Calculations on LaCaAlTiO₆ [F4̄3m] with SevenNet-0 (machine-learned potential) yield an atomic volume of 11.4 Å³ per atom.
Calculations on double perovskite caesium silver indium bromide [Fm3̄m] with HSE06 yield a calculated minimum direct energy gap of 1.371 eV. Experiment gives it an optical gap of 2.36 eV (powder, diffuse reflectance).
With GW (G₀W₀@PBE), we obtain for LiPbI3 [Pm-3m] a calculated energy gap of 2.14 eV.
Calculations on RhCuAl₂ [P4/mmm] with RPBE yield a mean density of states in a window of roughly ±0.2 eV centred on E_F of 0.308 states/eV per atom and a mean magnitude of the group velocity on the Fermi surface of 6.991 10⁵ m/s.
Calculations on Sr₂PdO₃ [Immm] (+2.4% isotropic strain within the (001) plane) with PET-OMat-S (machine-learned potential) (remark: without LO-TO splitting) yield a maximum zone-center phonon frequency (no LO-TO splitting) of 530 cm^-1.
Calculations on Mg₂AsF [R3m] with PBE yield an atomic volume of 19.1 Å³ per atom.
With PBE+D3(BJ), we obtain for WS2 [P63/mmc] (-1.2% biaxial strain in the (0001) plane) an E_strained − E_unstrained of 5.048 meV per atom and a mean biaxial stress (tension positive) of -3.811 GPa.
With MACE-MPA-0 (machine-learned potential), we obtain for galena (lead sulphide) [Fm3̄m] a polycrystalline P-wave velocity of 3.387 km/s, a polycrystalline shear wave velocity of 1.861 km/s and a θ_D from the mean sound velocity of 205.2 K. Experimentally, it has a longitudinal speed of sound of 3450 m/s, or 3.45 km/s (300 K, ultrasonic pulse-echo), a transverse speed of sound of 2.05 km/s (from the shear modulus and density) and a Debye temperature of 229 K (from elastic constants).
With PBEsol, we obtain for Li₃Co₂VO₆ [C2/m] a net magnetic moment μ of 0.17 μB per atom.
Calculations on TiSiC₂ [P6₃mc] (-4.5% strain applied along the [11̄00] axis) with SevenNet-l3i5 (machine-learned potential) (remark: without LO-TO splitting) yield a maximum zone-center phonon frequency (no LO-TO splitting) of 785 cm^-1.
Calculations on GaSc₅N₆ [Cm] with PBE yield a hole effective mass (harmonic mean over directions) of 0.379 m₀.
With r²SCAN, we obtain for a two-dimensional (2D) nanosheet of SnBi₂Te₄ a valence band maximum below the vacuum level of 5.26 eV.
With GW (G₀W₀@PBE), we obtain for SrS (strontium monosulfide) [Fm3̄m] (at the lattice parameters of CaS) a calculated energy gap of 3.33 eV. Experiment gives unstrained SrS (rock salt, Fm-3m) a band gap of 4.3 eV (indirect).
Calculations on Li₈PbO₆ (octalithium plumbate) [R3̄] (-0.8% strain applied along the [0001] axis) with WC (remark: doubtful) yield a hole effective mass (harmonic mean over directions) of 1.588 m₀.
With r²SCAN, we obtain for MoReS₄ [P6̄m2] (remark: doubtful: it includes the strain energy of another functional's geometry) a formation energy of -0.65 eV atom⁻¹.
Calculations on YSc3O6 [R3] (+1.6% uniaxial strain along [0001]) with SevenNet-0+D3(BJ) (machine-learned potential) yield an atomic volume of 12.9 Å³ per atom.
With LDA, we obtain for Tl3PBr6 [Fm-3m] (at 0.5 GPa) a calculated energy gap of 0.00 eV.
With PBE, we obtain for Mn₂FeNi [P4/mmm] (-0.75% isotropic strain within the (100) plane) a calculated energy gap of 0.00 eV.
With r²SCAN, we obtain for chalcopyrite CuInSe2 [I-42d] (remark: doubtful: the gap is so narrow that the bands may be crossed or inverted) a calculated energy gap of 0.04 eV. When it is measured, the band gap is 1.0 eV (chalcopyrite, 298 K).
Calculations on ordered Ba₀.₅Sr₀.₅SnS₃ [Imm2] with BLYP yield an atomic volume of 28.0 Å³ per atom.
With PBEsol, we obtain for SiGe [Imm2] (-1% biaxial strain in the (001) plane) a unit cell dimension a of 3.877 Å, a unit cell dimension b of 6.706 Å, a c lattice constant of 6.831 Å, a density of 3.767 g/cm³, an average nearest-neighbor distance of 2.365 Å and a minimum first-shell distance around Si of 2.356 Å.
With PBE, we obtain for PdAu₄ [C2/m] a mean density of states in a window of roughly ±0.2 eV centred on E_F of 0.313 states/eV per atom.
Calculations on AuNi₃Sn₄ [C2/m] with PBE yield a calculated energy gap of 0.00 eV.
Calculations on 4H-ZnS [P63mc] (+1.6% biaxial strain in the (10-10) plane) with LDA yield an electron band mass of 0.17 m₀. Experimentally, unstrained ZnS (F-43m) has an electron mass of 0.2 m_e (infrared cyclotron resonance in pulsed fields).
With PBE0@PBE, we obtain for InGa₂N₃ [Cm] a calculated energy gap of 2.20 eV.
Calculations on ThAu [Cmcm] (ε_biax = +3% in the (001) plane, all other strains zero) with PBEsol yield a mean density of states in a window of roughly ±0.2 eV centred on E_F of 1.132 states/eV per atom, a mean magnitude of the group velocity on the Fermi surface of 3.150 10⁵ m/s, an E_strained − E_unstrained of 28.77 meV per atom and a mean biaxial stress (tension positive) of 5.750 GPa.
Calculations on CaYb [Pmmn] (-2.25% uniaxial deformation along [100], cell otherwise fixed) with PBEsol yield a tension-positive uniaxial stress of -0.845 GPa.
With LDA, we obtain for elemental silicon-II a mean density of states in a window of roughly ±0.2 eV centred on E_F of 0.352 states/eV per atom, a mean magnitude of the group velocity on the Fermi surface of 12.68 10⁵ m/s and a ΔE (vs. Cmcm phase) of 114.7 meV per atom.
With TPSS, we obtain for Hg₃SSeTe [P3m1] a formation energy of -0.11 eV atom⁻¹.
With PET-OMAD-S (machine-learned potential), we obtain for HgZnO2 [R3m] (remark: without LO-TO splitting) a maximum zone-center phonon frequency (no LO-TO splitting) of 545 cm^-1.
With PBEsol, we obtain for In₇P₅As₂ [R3m] (-2.4% strain applied along the [0001] axis) an atomic volume of 25.9 Å³ per atom.
With PBE, we obtain for a two-dimensional (2D) nanosheet of NiIBr (in-plane ε_xx = ε_yy = +1%) (remark: doubtful) an EA of 4.57 eV.